| crystal | space group | case | expt. | functional | remark | result |
|---|---|---|---|---|---|---|
| orthorhombic W3Al2O12 | - | - | - | PBE+U | - | compression modulus 62 GPa |
| GaN | - | structure relaxed at the r²SCAN level | refractive index = 2.33 (hexagonal, at 1240 nm, at 1 eV) | r2SCAN with independent particles and G0W0's gap, at 589 nm | - | n 2.25; n_max − n_min 0.0283 |
| trirutile CoSb2O6 | - | - | a = 4.649, c = 9.276 Å (trirutile) | HSE06 hybrid DFT | - | lattice parameter a 4.667 Å; unit-cell edge length c 9.282 Å |
| Y3Ga5O12 | Ia-3d | - | a = 12.29 Å (garnet, single crystal) | optB86b-vdW | - | lattice parameter a 12.334 Å |
| PrH2 | Fm-3m | - | volume = 13.99 Å³/atom (diffraction) | revPBE+D3 | - | average volume per atom 13.8 A^3/atom |
| OsO4 | C2/c | - | OsO4 (C2): volume = 16.43 Å³/atom (diffraction) | HSE06+D3 | - | average volume per atom 16.0 A^3/atom |
| sillenite-type Bi12SiO20 | - | - | a = 10.103 Å (single crystal) | DFT-LDA | - | lattice parameter a 9.947 Å |
| Ba4NaSb3O12 | Im-3m | - | - | r2SCAN0 | - | computed band gap Eg 5.06 eV |
| Ba3Ho2P4S16 | Pbcn | - | - | DFT (PBEsol) | - | heat of formation -1.22 eV atom⁻¹ |
| orpiment (As2S3) | P21/c | on the r2SCAN+rVV10 structure | band gap = 2.5 eV (monoclinic) | r2SCAN+rVV10 with independent particles and HSE06's gap, where absorption reaches 1 per μm | by direct transitions alone, 0.22 eV above the indirect gap | computed optical gap 2.94 eV |
| orthorhombic SnCaO3 | - | - | - | r2SCAN+rVV10 | - | heat of formation -2.58 eV atom⁻¹ |
| sillenite-type Bi12GeO20 | - | - | - | HSE06, corrected for spin-orbit coupling | - | computed lowest direct bandgap 3.57 eV |
| PtMn | P4/mmm | - | - | MS2 | - | heat of formation -0.64 eV atom⁻¹ |
| RhSb3 | Im-3 | - | formation enthalpy = -135.2 kJ/mol, or -0.3503 eV/atom (powder, high-temperature direct synthesis calorimetry) | r2SCAN+rVV10, corrected for spin-orbit coupling | - | heat of formation -0.43 eV atom⁻¹ |
| D024 Pd3Zr | P63/mmc | - | a = 5.612, c = 9.235 Å (DO24) | r2SCAN meta-GGA | - | lattice parameter a 5.643 Å; unit-cell edge length c 9.282 Å |
| Ga3Ce3Ge2O10S3 | P-62c | structure relaxed at the r²SCAN level | - | r2SCAN0 | - | computed band gap Eg 4.46 eV |
| cubic NaClO3 | - | - | bulk modulus = 25.6 GPa (single crystal, 298 K, from single-crystal elastic constants) | DFT (PBEsol) | - | compression modulus 26 GPa |
| chalcopyrite MnGeAs2 | - | - | - | revPBE+D3 | - | lattice parameter a 5.729 Å; unit-cell edge length c 10.812 Å |
| PtSe2 | P-3m1 | - | a = 3.728, c = 5.081 Å (Cd(OH)2 type, 293 K, X-ray powder diffraction) | HSE06 hybrid DFT | it relaxed far from the starting structure | lattice parameter a 3.696 Å; unit-cell edge length c 6.577 Å |
| Au2Sc | I4/mmm | - | formation enthalpy = -250.2 kJ/mol (high-temperature direct synthesis calorimetry) | rev-vdW-DF2 | - | heat of formation -0.86 eV atom⁻¹ |
| rock-salt KCl | Fm-3m | - | formation enthalpy = -436.7 kJ/mol (cubic) | PBE+D3 | - | heat of formation -2.12 eV atom⁻¹ |
| B20 MnSi | - | - | volume = 11.82 Å³/atom (diffraction) | LAK | - | average volume per atom 12.2 A^3/atom |
| Au2Ti | I4/mmm | - | - | PBE+D3 | - | Ti spin magnetic moment ms 0.41 μ_B |
| Ga3Fe | P42/mnm | - | volume = 16.12 Å³/atom (diffraction) | HSEsol | - | average volume per atom 15.0 A^3/atom |